- Ca3Be2(HPO4)2(PO4)2·4H2O [P2_1/c, monoclinic]: r²SCAN density of states effective mass for electrons 0.52 m₀, conduction band effective density of states Nc at 300 K 9.3e+18 per cm³, energy separation between the two lowest conduction bands 0.54 eV, hole eff. mass 13 m₀, hole DOS mass mdh 12 m₀, valence-band effective DOS at 300 K 1e+21 per cm³
- Ca3Pd2Bi3 [Cmcm]: r2SCAN+rVV10 electronic density of states N(EF) with SO coupling 0.28 per eV per atom
- Tl4CdF6 [R-3c]: r²SCAN energy above the ground-state hull 42 meV atom⁻¹, atomization energy per atom 3.35 eV per atom, mass density 8.06 g/cc, ΔEf with SOC -1.941 eV per atom
- Mg8In3Ga2 [Cmmm, orthorhombic]: r²SCAN N(EF) 0.28 per eV per atom
- SrCu2Ga2Al [Cmcm, orthorhombic]: r²SCAN number of electrons in occupied 3p states per Al atom 2.6, occupied Al 3p band center relative to the Fermi level -3.57 eV
- Li3Sc2NpSe6 [C2/m]: r²SCAN magnetic moment 0.00 μB per atom
- HfAs2 [I4/mcm]: r²SCAN small-sphere absorption in water over the 400–700 nm range 7.5 μm²/μm³, small-sphere absorption in water over the 700–1350 nm range 3.3 μm²/μm³
- MgPuI6 [P-31m, trigonal]: r2SCAN+rVV10 highest spin moment in any atom-centred sphere 4.31 μ_B
- HfTiZnGa [I-4m2, tetragonal]: r²SCAN 11 component of the elastic stiffness tensor in Voigt notation 182 GPa, 12 component of the elastic stiffness tensor in Voigt notation 79.0 GPa, 13 component of the elastic stiffness tensor in Voigt notation 96.7 GPa, 33 component of the elastic stiffness tensor in Voigt notation 159 GPa, 44 component of the elastic stiffness tensor in Voigt notation 98.3 GPa, 66 component of the elastic stiffness tensor in Voigt notation 58.7 GPa
- Cs2Sr2NpO6 [C2/m]: HSE06 theoretical smallest valence-to-conduction band separation at the same k-point 4.29 eV
- BaPt2AlSn [P2_1/m, monoclinic]: r²SCAN number of electrons in occupied 5s states per Sn atom 1.6, occupied Sn 5s band center relative to the Fermi level -7.59 eV, number of electrons in occupied 5p states per Sn atom 2.9, occupied Sn 5p band center relative to the Fermi level -3.18 eV
- Ba2GeBi5 [I4mm, tetragonal]: r2SCAN+rVV10 ⟨q_Bader⟩(Ba) 1.27 e, ⟨q_Bader⟩(Ge) -0.28 e, ⟨q_Bader⟩(Bi) -0.45 e
- LiCoCrO4 [C2/c, monoclinic]: HSE06 theoretical band gap 1.85 eV
- ScW3B4 [Pmm2, orthorhombic]: r²SCAN closest B–B contact distance 1.82 angstrom, nearest-neighbour bond length d(W–B) 2.33 angstrom, nearest-neighbour bond length d(Sc–B) 2.41 angstrom
- BaCrPu2N4 [Cmcm, orthorhombic]: r²SCAN electronic density of states N(EF) with SO coupling 0.51 per eV per atom
- Ca6NiN5 [P6_3/mcm, hexagonal]: r²SCAN highest spin moment in any atom-centred sphere 0.43 μ_B
- Sc3Ga [Immm, orthorhombic]: r²SCAN average interband ε₂ between 800 and 2500 nm 31
- LiAg2AlF6 [Fm-3m, cubic]: r²SCAN E_f -2.68 eV per atom
- Ti5Tc4Cu [P4/mmm, tetragonal]: r²SCAN Drude plasma frequency 4.79 eV, rms Fermi velocity ⟨v_F²⟩^(1/2) 3.94 ×10⁵ m/s, bulk resistivity × electron mean free path 9.98 ×10⁻¹⁶ Ω m², minimum plasma energy ħω_p 4.35 eV, ωp,max 4.99 eV, product of bulk resistivity and mean free path (ρ0λ) along the optimal axis 8.52 ×10⁻¹⁶ Ω m²
- NiPt5Se12 [C2/m, monoclinic]: HSE06 bandgap calculated with spin–orbit coupling (SOC) 0.11 eV
- MgIrIn [Pmmm]: r²SCAN iridium 5d density of states at the Fermi energy per eV per iridium atom 0.34, indium 5s density of states at the Fermi energy per eV per indium atom 0.020, indium 5p density of states at the Fermi energy per eV per indium atom 0.26
- CaIr3Si2 [Imma, orthorhombic]: r²SCAN ⟨q_Bader⟩(Ca) 1.45 e, ⟨q_Bader⟩(Ir) -1.26 e, ⟨q_Bader⟩(Si) 1.17 e
- C6H14Cl2Na2O9S2 [C2/c, monoclinic]: r2SCAN+rVV10 volume 10.6 Å³/atom [measured: volume = 11.29 Å³/atom (293 K, diffraction)]
- TaSe3 [P21/m]: r2SCAN+rVV10 position of the reflectivity dip 470 nm, R_min at the reflectivity dip 29 %
- Rb2AcTa2O7 [I4/mmm, tetragonal]: r²SCAN nearest-neighbour bond length d(Ta–O) 1.85 angstrom, nearest-neighbour bond length d(Ac–O) 2.74 angstrom, nearest-neighbour bond length d(Rb–O) 2.89 angstrom
- Sc2NbCo2 [Immm]: r²SCAN highest spin moment in any atom-centred sphere 0.56 μ_B
- Ga2Te5 [Cc, monoclinic]: r2SCAN+rVV10 number of electrons in occupied 4s states per Ga atom 1.2, occupied Ga 4s band center relative to the valence band maximum -6.82 eV, number of electrons in occupied 4p states per Ga atom 1.8, number of electrons in occupied 5s states per Te atom 1.8, occupied Te 5s band center relative to the valence band maximum -10.87 eV, number of electrons in occupied 5p states per Te atom 4.1
- Pd5Cu2Bi [I4/mmm, tetragonal]: r²SCAN real part of the dielectric function at 633 nm -7.7, imaginary part of the dielectric function at 633 nm 25
- CaMn3V4O12 [C2/m, monoclinic]: r2SCAN+U bulk modulus B0 211 GPa
- BiIn2S4 [Imma, orthorhombic]: r2SCAN+rVV10 real part of the dielectric function at 633 nm 6.8, imaginary part of the dielectric function at 633 nm 2.4
- O'3-NaNiO2 [C2/m]: r2SCAN+U mean Na Bader volume 7.4 Å^3, mean Ni Bader volume 7.8 Å^3, mean O Bader volume 12.1 Å^3
- orthorhombic CsCaI3 [Pnma, orthorhombic]: r2SCAN+rVV10 44 component of the elastic stiffness tensor in Voigt notation 7.9 GPa, 55 component of the elastic stiffness tensor in Voigt notation 11.2 GPa, 66 component of the elastic stiffness tensor in Voigt notation 8.8 GPa